Computed values

TlAgHgS2 (C2/m, No. 12); r2SCAN+rVV10 shifted to the HSE06 gap; RI (long-wavelength limit) 2.94; ε_inf 8.62; refractive index at 589 nm 3.41; birefringence Δn at long wavelengths 0.448; optical anisotropy Δn (589 nm) 0.552; threshold energy for direct absorption of 1 per micrometer 1.33 eV
BaCo(CO3)F2 (P6_3, No. 173); r2SCAN+U; Curie–Weiss temperature -21 K
RbMnI3 (P-1, No. 2); r2SCAN+U+rVV10; Mn spin moment magnitude (with SOC) 4.46 μ_B
NdO(NO3) (Pcca, No. 54); r2SCAN+rVV10; hole mass along the a-axis 2.1 m₀; c-axis hole mass mh,c 3.3 m₀; hole effective mass along [010] 11 m₀
K4Fe2O5 (P2_1/c, No. 14); r2SCAN+U; maximum integrated spin magnetization within an atomic sphere 3.63 μ_B; energy of the lowest competing magnetic order relative to the lowest altermagnetic order -78 meV per magnetic atom
Ba3Se2S (Immm); r2SCAN+rVV10 shifted to the HSE06 gap; RI (long-wavelength limit) 2.16; ε_inf 4.66; refractive index at 589 nm 2.28; birefringence Δn at long wavelengths 0.001; optical anisotropy Δn (589 nm) 0.002; Abbe value 12
ZrCuAu (P-6m2, No. 187); DFT (r2SCAN); σ_abs/V for a small spherical nanoparticle in water at λ = 400–700 nm 15 μm²/μm³; σ_abs/V for a small spherical nanoparticle in water at λ = 700–1350 nm 4.7 μm²/μm³
Tl2TiBr2Cl4 (C2/m, No. 12); r2SCAN+rVV10; principal component of the electric field gradient at the bromine site 13.7 ×10²¹ V/m²; electric field gradient asymmetry η at the bromine nucleus 0.00; absolute value of the nuclear quadrupole coupling constant of bromine 103 MHz; maximum bromine nuclear quadrupole resonance (NQR) frequency 51.3 MHz; principal component of the electric field gradient at the chlorine site 6.02 ×10²¹ V/m²; electric field gradient asymmetry η at the chlorine nucleus 0.23
Sr11Re4O24 (I41/a); hybrid DFT (HSE06); calculated minimum direct band gap 1.16 eV
KGdMgS3 (P2_1/m, No. 11); r2SCAN+rVV10; electron DOS mass mde 2.1 m₀; electron effective density of states (Nc) at 300 K 7.4e+19 cm^-3; gap to the next-higher conduction band in the same spin channel 0.04 eV; hole mass 2.6 m₀; DOS effective mass m*_DOS (holes) 4.2 m₀; valence-band effective DOS at 300 K 2.1e+20 cm^-3
Ba2CdCl6 (P21/c); r2SCAN+rVV10 shifted to the HSE06 gap; threshold energy for direct absorption of 1 per micrometer 5.88 eV; calculated absorption onset energy minus bandgap 0.21 eV; threshold energy for direct absorption of 10 per micrometer 6.33 eV; α_dir(589 nm) 0.00 per μm; ideal solar cell efficiency η (thickness L = 0.5 μm, direct absorption) 0.0 %
Ca2MnGa3 (Cmcm); DFT (r2SCAN); volume per atom 20.1 A^3/atom
Co2AuSn4 (R-3m); DFT (r2SCAN); E_form 0.01 eV atom⁻¹
Ti2V3Si4 (P2_1/c, No. 14); DFT (r2SCAN); interband ε2 at 0.5 eV 65; interband ε2 at 0.75 eV 53; interband ε2 at 1 eV 38; interband ε2 at 1.25 eV 28; interband ε2 at 1.5 eV 23; interband ε2 at 2 eV 18
TlFeCl3 (C2/m, No. 12); hybrid DFT (HSE06); highest Fe on-site moment magnitude within atom-centered spheres 3.48 μ_B
KLi6IrO6 (R-3m); DFT (r2SCAN); elastic constant C11 162 GPa; elastic constant C12 78.1 GPa; elastic constant C13 57.0 GPa; elastic constant C33 203 GPa; elastic constant C44 60.6 GPa; elastic constant C14 14.5 GPa
KMgCoCl5 (C2/c, No. 15); r2SCAN+U+rVV10; absolute value of the nuclear quadrupole coupling constant of magnesium 6.91 MHz; maximum magnesium nuclear quadrupole resonance (NQR) frequency 1.99 MHz; principal component of the electric field gradient at the cobalt site -1.82 ×10²¹ V/m²; electric field gradient asymmetry η at the cobalt nucleus 0.88; absolute value of the nuclear quadrupole coupling constant of cobalt 18.5 MHz; maximum cobalt nuclear quadrupole resonance (NQR) frequency 3.63 MHz
Gd2PuO6 (Immm, No. 71); DFT (r2SCAN); magnetic moment 1.78 μB/atom
TmFe4Ge2 (Pnnm, No. 58); DFT (r2SCAN); thulium 5d density of states at the Fermi energy per eV per thulium atom 0.38; iron 3d density of states at the Fermi energy per eV per iron atom 0.50; germanium 4s density of states at the Fermi energy per eV per germanium atom 0.017; germanium 4p density of states at the Fermi energy per eV per germanium atom 0.24
Ni4IrGa5 (P4/mmm, No. 123); DFT (r2SCAN); shortest Ni–Ga distance 2.50 angstrom; shortest Ir–Ga distance 2.61 angstrom
SrScPd2Al4 (Amm2); DFT (r2SCAN); mean net atomic charge of Sr from Bader analysis 1.27 e; mean net atomic charge of Sc from Bader analysis 1.54 e; mean net atomic charge of Pd from Bader analysis -3.04 e; mean net atomic charge of Al from Bader analysis 0.81 e
Nd(HCO2)3 (R3m); r2SCAN shifted to the HSE06 gap (remark: 4f levels left out); threshold energy for direct absorption of 1 per micrometer 6.23 eV; calculated absorption onset energy minus bandgap 0.19 eV; threshold energy for direct absorption of 10 per micrometer 7.06 eV; α_dir(589 nm) 0.00 per μm; ideal solar cell efficiency η (thickness L = 0.5 μm, direct absorption) 0.0 %
RuPdPt2 (P4/mmm); DFT (r2SCAN); mean net atomic charge of Ru from Bader analysis 0.43 e; mean net atomic charge of Pd from Bader analysis 0.06 e; mean net atomic charge of Pt from Bader analysis -0.24 e
PaNCl (Pmmn, No. 59); r2SCAN+rVV10 shifted to the HSE06 gap; RI (long-wavelength limit) 2.75; ε_inf 7.56; refractive index at 589 nm 2.40; birefringence Δn at long wavelengths 0.771; optical anisotropy Δn (589 nm) 1.480; threshold energy for direct absorption of 1 per micrometer 1.61 eV
K6SnF12 (R-3); DFT (r2SCAN); 2p-projected electron count per F site in the occupied bands 5.6; centroid of the occupied F 2p PDOS (EF = 0) -2.40 eV
Ba2Ti2O5 (Pmmm, No. 47); r2SCAN+U; incompressibility K 134 GPa
Sc6ZnAl5 (Cmmm, No. 65); DFT (r2SCAN) (remark: metallic, and in good metals electrons carry most of the heat); K/G 1.76; longitudinal wave velocity 6.51 km/s; transverse wave speed cT 3.70 km/s; average acoustic velocity 4.11 km/s; θ_Debye 458 K; lower limit of lattice thermal conductivity 1.1 W/m-K
Ag2Au5Zn5 (C2/m, No. 12); DFT (r2SCAN); interband ε2 at 0.5 eV 119; interband ε2 at 0.75 eV 56; interband ε2 at 1 eV 29; interband ε2 at 1.25 eV 15; interband ε2 at 1.5 eV 10; interband ε2 at 2 eV 11
Ag3AsSe3 (C2/c, No. 15); DFT (r2SCAN); volume per atom 24.2 A^3/atom [measured: Ag3AsSe3 (R3c): volume = 23.06 Å³/atom (diffraction)]
lithium niobite (LiNbO2); DFT (r2SCAN); elastic constant C11 451 GPa; elastic constant C12 123 GPa; elastic constant C13 41.8 GPa; elastic constant C33 263 GPa; elastic constant C44 64.6 GPa
Ba2AgAuBi2 (P-6m2, No. 187); r2SCAN+rVV10; 5p-projected electron count per Ba site in the occupied bands 6.0; centroid of the occupied Ba 5p PDOS (EF = 0) -14.19 eV; 4d-projected electron count per Ag site in the occupied bands 9.9; centroid of the occupied Ag 4d PDOS (EF = 0) -5.13 eV; 5d-projected electron count per Au site in the occupied bands 9.8; centroid of the occupied Au 5d PDOS (EF = 0) -4.76 eV
Tl2SrZrSe4 (P2/m, No. 10); r2SCAN+rVV10; me* 0.78 m₀